Computed values

DFT (LDA) gives NiCrYBaO5 (space group P4mm, No. 99) a calculated band gap of 0.00 eV.

N12 predicts that InAl3Zn4La4 (space group Pm, No. 6) has a calculated band gap of 0.00 eV.

optB88-vdW gives NbMo (space group Pm-3m) (-3% uniaxial strain along [110]) a calculated band gap of 0.00 eV.

DD-RSH-CAM+SOC gives lithium gallium nitride (Li3GaN2) (space group Ia-3, No. 206) (-2% (110) biaxial strain) a calculated band gap of 4.52 eV. In experiments on unstrained Li3GaN2 (Li3AlN2 type, Ia-3), the optical gap is 4.15 eV (298 K, optical absorbance and photoacoustic).

DFT-PBEsol predicts that an ultrathin sheet of Sn3ZrSe8 has a calculated band gap of 0.00 eV.

DFT-HSE06 gives Tl6Co5Mn (space group Cmmm, No. 65) (+1% (001) biaxial strain) a calculated band gap of 0.00 eV.

DFT (LDA) predicts that AgCo2Ti2 (space group P4/mbm, No. 127) has a calculated band gap of 0.00 eV.

HSEsol gives In2CuLiSe4 (space group I-42m, No. 121) a calculated band gap of 1.22 eV. As measured, In2CuLiSe4 (alloy, I-42d) has a band gap of 1.5 eV.

vdW-DF-cx gives Zn2AuCaGe (space group I4mm, No. 107) a calculated band gap of 0.00 eV.

TASK gives TaYN2O (space group P4mm, No. 99) (at 10 GPa) a calculated band gap of 1.51 eV. In experiments on TaYN2O (alloy, Pnma) at ambient pressure, the band gap is 2.1 eV (diffuse reflectance).

DFT-HSE06 gives Ga2In4N3As3 (space group P3m1, No. 156) (+1.5% (0001) biaxial strain) a calculated band gap of 0.00 eV.

DFT-HSE06 gives PbFCl-type NdSF a calculated band gap of 2.08 eV. Experimentally, it has an optical gap of 2.6 eV (tetragonal, PbFCl type, diffuse reflectance).

M06-2X gives Au3NO3Se (space group R3c) a calculated band gap of 4.34 eV.

DFT-HSE06 predicts that SnSr2H8 (space group C2/m, No. 12) (+1% (001) biaxial strain) has a calculated band gap of 3.12 eV.

HSE03 predicts that cadmium chromium selenide spinel has a calculated band gap of 1.15 eV. When it is measured, the band gap is 1.16 eV (20 K).

DFT-PBEsol gives HgMn2C (space group R-3m, No. 166) (parallel spins) a calculated band gap of 0.00 eV.

DFT-HSE06 gives NiPt7 (space group Fm-3m, No. 225) (FM state) a calculated band gap of 0.00 eV.

DFT-HSE06 gives ZnIn4P4S (space group R3m) a calculated band gap of 1.39 eV.

rev-vdW-DF2 predicts that VPt2S6 (space group P-3m1) (at 8 GPa) has a calculated band gap of 0.00 eV.

SCAN predicts that CuPdV2 (space group P4/mmm, No. 123) (sheared by +1.5% between the [001] and [110] axes) has a calculated band gap of 0.00 eV.

DFT-PBEsol gives GaB2As3 (space group Imm2, No. 44) (using the GaB2P3 cell parameters) a calculated band gap of 0.00 eV.

DFT-HSE06 predicts that GdSH (space group P4/nmm) has a calculated band gap of 0.34 eV.

DFT-r2SCAN gives BiYO4 (space group I4_1/amd, No. 141) (-0.8% (001) biaxial strain) a calculated band gap of 1.39 eV.

HISS predicts that C18H16N2O4 (space group P-1, No. 2) has a calculated band gap of 3.74 eV.

rVV10 gives carbon dioxide (CO2) (space group Pa-3, No. 205) (at 6 GPa) a calculated band gap of 6.86 eV.

r2SCAN+D3(BJ) gives Ga3AlPAs3 (space group P3m1) (-1% biaxial strain in the (10-10) plane) a calculated band gap of 1.24 eV.

DFT-HSE06 gives PbGeSi4N8 (space group I-4, No. 82) (sheared by +1.5% between the [100] and [001] axes) a calculated band gap of 3.36 eV.

LDA (VWN) gives RuBi2 (space group Pnnm) a calculated band gap of 0.00 eV.

DFT-r2SCAN predicts that Al2Co3Se6 (space group R3, No. 146) has a calculated band gap of 0.27 eV.

PBEsol+D3 predicts that tin monoxide (SnO) (space group Pmn2_1, No. 31) (-1% (100) biaxial strain) has a calculated band gap of 1.10 eV. Measurements on unstrained SnO (P4/nmm) find a band gap of 0.7 eV.

optB88-vdW predicts that SrCaN4 (space group C2) (at 8 GPa) has a calculated band gap of 0.00 eV.

RS-DDH predicts that AlKSe2O8 (space group P-3m1, No. 164) (at 8 GPa) has a calculated band gap of 7.08 eV.